First-principles data

compound; space group; case; theory; remark; result; experiment
tetragonal LaMnZn2; No. 123; -; RPBE; -; magnetic moment 0.82 μB/atom; -
Zr2SSe3; -; sheet, on the lattice of Mo2SSe3; DFT (PBE); doubtful; density of states N(E) averaged over approximately EF ± 0.2 eV 0.525 states/eV per atom; -
cassiterite (stannic oxide); -; -; rigid-ion Morse (force field); -; K0 214 GPa; bulk modulus = 212.3 GPa (adiabatic)
monoclinic FeCo2Ni3; No. 12; P = 10 GPa; DFT (LDA); -; "density of states at the Fermi level 1.195 states/eV per atom; spin polarization near EF -66.06 %; highest spin moment of any atom 2.449 μB"; -
monoclinic MnFe4Pt2Ni3; No. 6; -; DFT (PBE); -; enthalpy of formation -0.11 eV atom⁻¹; -
orthorhombic Ba2TiSnO6; No. 38; uniaxial strain ∥ [100]: +2.4%; DFT (PBEsol); -; static εr 34.7; -
tetragonal AlVSe4; No. 82; ε_biax = +2.4% in the (001) plane; DFT (LDA); -; theoretical lowest direct band-gap energy E_dir 0.729 eV; -
tetragonal ordered Hf0.5Zr0.5N; No. 123; ε_biax = +2% in the (001) plane; SevenNet-l3i5 (machine-learned potential); -; mean atomic volume 12.3 A^3/atom; -
hexagonal diamond Si; P63/mmc; -; DFT (PBE); -; elastic Debye temperature θD 625.1 K; Si (Fd-3m): Debye temperature = 645 K (compiled low-temperature limit)
monoclinic rubidium hydroxide; No. 11; ε_biax = +1.5% in the (010) plane; DFT (PBEsol); doubtful; "d_min(O–first shell) 0.976 Å; longest O–neighbour distance in the first coordination sphere 0.976 Å"; -
orthorhombic beryllium aluminum oxide; No. 62; -; MS2; -; electron effective mass m* 0.40 m_e; -
monoclinic Ge7Si5; No. 8; ε_biax = -2.4% in the (001) plane; DFT (LDA); -; theoretical lowest direct band-gap energy E_dir 0.427 eV; -
SnSe2; Ibam; -; GW (G₀W₀@PBE); -; theoretical lowest direct band-gap energy E_dir 2.264 eV; SnSe2 (CdI2 type (C6), P-3m1): smallest direct gap = 1.62 eV (direct transition, optical absorption)
trigonal BAlN2; No. 156; -; DFT (PBEsol); -; "ρ 3.327 g/cm^3; ⟨dNN⟩ 1.641 Å; unit-cell parameter a 2.851 Å; length of lattice vector c 4.665 Å; mean B-site bond distance (CN = 4) 1.676 Å"; -
trigonal AlAgCu2; No. 164; -; WC; -; average band velocity magnitude at EF 8.150 10⁵ m/s; -
delafossite CuAlO2; R-3m; -; WC; -; mean atomic volume 10.0 A^3/atom; volume = 10.04 Å³/atom (diffraction)
rhombohedral CsKPtCl3Br3; No. 160; -; PET-MAD-S 1.6 (machine-learned potential); -; enthalpy of formation -1.41 eV atom⁻¹; -
monoclinic MnSb2Se4; No. 12; AFM, alternating (001) planes; DFT (LDA); doubtful: it includes the strain energy of another functional's geometry; energy relative to the FM-initialized state -15.44 meV per Mn atom; -
tetragonal BaSr2Ti3O9; No. 123; uniaxial strain ∥ [110]: +1.5%; DFT (PBEsol); -; electron effective mass m* 0.55 m_e; -
KBiHf2O6; P4/mmm; -; MACE-MPA-0 (machine-learned potential); -; K0 167 GPa; -
tetragonal Sr2PbSnO6; No. 123; -; DFT (PBE); doubtful; density of states N(E) averaged over approximately EF ± 0.2 eV 0.065 states/eV per atom; -
TaW2; Fmmm; -; EAM (force field); -; mean atomic volume 16.4 A^3/atom; -
RhCo2CuAl2; P-4m2; -; DFT (PBE); doubtful: it includes the strain energy of another functional's geometry; enthalpy of formation 0.09 eV atom⁻¹; -
monoclinic CuSbI4; No. 10; -; DFT (LDA); -; theoretical lowest direct band-gap energy E_dir 0.451 eV; -